DFT results

With GGA-PBE, we obtain for the (11-20) facet of AlB2-type Ga2Dy (t_film = 4.3 Å) a surface formation energy of 0.95 J/m^2.
Calculations on SnGeSiN4 (#11) with GGA-PBEsol yield a calculated widest DOS gap near the Fermi level EF of 1.776 eV and a calculated HOMO-LUMO energy gap ΔEHL of 1.776 eV.
Calculations on Ta substituting for W in WMo3N4 (P-3m1) (1 in 4) with LDA yield a unit-cell edge length a of 2.824 Å, a unit-cell parameter c of 11.32 Å, an average distance from the dopant site to its 6 nearest neighbors of 2.201 Å and a volumetric strain based on volume per atom of 0.364 %.
With LDA, we obtain for the (0001) facet of rhombohedral Sb (#166) (t_film = 18.4 Å) a work function Φ of 4.55 eV. Experiment gives Sb (rhombohedral, R-3m) a work function of 4.6 eV.
With r²SCAN, we obtain for the (10-10) facet of B8 MgTe (t_film = 7.2 Å) a surface formation energy of 0.44 J/m^2.
With RPBE, we obtain for the (010) surface of orthorhombic PtSi (Pnma) (9.0 Å film) a work function Φ of 4.89 eV. Experiment gives PtSi (Pnma) a work function of 4.97 eV.
With GGA-PBE, we obtain for the (11-20) facet of B2NP (#160) (t_film = 10.2 Å) a surface formation energy of 0.37 J/m^2.
With PBE+D3(BJ), we obtain for a neutral In vacancy (site 1 of 4) in In4Te2SeS (P3m1) (32-atom cell, from the pure elements) an E_f of 2.49 eV.
With GGA-PBE, we obtain for BaPbHf2O6 (Amm2) a mean atomic volume of 14.7 Å³/atom.
With LDA, we obtain for the (110) facet of SrH2 (#225) (t_film = 10.4 Å) an electron affinity (EA) of 2.31 eV.
With LAK, we obtain for the (10-10) facet of wurtzite AlP (t_film = 16.7 Å) an ionization potential of 6.11 eV.
Calculations on bismuth replacing strontium (14-fold site) in anti-Ruddlesden-Popper Sr4Sb2O (#139) (with 25% bismuth) with GGA-PBEsol yield a unit-cell parameter c of 16.39 Å, an average distance from the dopant site to its 2 nearest neighbors of 2.605 Å and a volumetric strain based on volume per atom of -0.297 %.
With GGA-PBE, we obtain for the (010) facet of fergusonite NbYO4 (t_film = 5.5 Å) an electron affinity (EA) of 2.82 eV.
Calculations on Hg3CdZn2Te6 (#8) with r2SCAN+D3(BJ) (remark: doubtful: it includes the strain energy of another functional's geometry) yield an E_f of -0.35 eV atom⁻¹.
Calculations on HfSiO4 (#65) with MACE-MPA-0 (machine-learned potential) yield a mean atomic volume of 10.2 Å³/atom. As measured, HfSiO4 (I41/amd) has a volume of 10.73 Å³/atom (diffraction).
With GGA-PBEsol, we obtain for lead replacing aluminum in AlN (#160) ((111)-oriented, in-plane biaxial strain of +2.25%, 1 of 16 sites doped) a unit-cell edge length a of 3.165 Å, a unit-cell parameter c of 7.654 Å, an average distance from the dopant site to its 4 nearest neighbors of 2.252 Å and a volumetric strain based on volume per atom of 1.768 %.
Calculations on In10Ta3Hf9 (#12) with SevenNet-0 (machine-learned potential) yield a mean atomic volume of 22.1 Å³/atom.
Calculations on oxygen replacing nitrogen (next to 3 Cr and 3 W) in CrMoW2N4 (#164) (with 6.25% oxygen) with GGA-PBE (remark: doubtful) yield an electronic density of states near the Fermi level (within about 0.4 eV) of 0.530 states/eV per atom.
With MACE-MPA-0 (machine-learned potential), we obtain for the (001) facet of SnAuNi2 (#63) (t_film = 8.6 Å) a surface formation energy of 1.00 J/m^2.
With r²SCAN, we obtain for vanadium replacing hafnium in SnHfO4 (#141) (1 in every 4 substituted) a net spin magnetisation per cell of 1 Bohr magnetons and a maximum spin magnetic moment on a single atom of 1.018 Bohr magnetons.
Calculations on ordered Sc0.25Ga0.25Al0.5N (#6) (+3% biaxial strain in the (010) plane ({11-20} of the parent hexagonal lattice)) with HSE06+D3(BJ)-ATM yield a calculated widest DOS gap near the Fermi level EF of 4.037 eV and a calculated HOMO-LUMO energy gap ΔEHL of 4.037 eV.
With r²SCAN, we obtain for a neutral vacant magnesium site in MgCNi3 (#221) (relative to the pure elements, supercell of 35 atoms) (remark: doubtful: it includes the strain energy of another functional's geometry) an E_f of 2.43 eV.
Calculations on GaScO3 (#8) with GGA-PBE yield a mass density of 4.634 g cm⁻³, a mean nearest-neighbour distance of 1.965 Å, a unit-cell edge length a of 12.01 Å, a b-axis length of 3.134 Å, a unit-cell parameter c of 6.465 Å and a conventional unit cell angle β of 106.6 degrees.
With GGA-PBE, we obtain for the (110) facet of TaAlO4 (#109) (t_film = 6.9 Å) an ionization potential of 7.96 eV.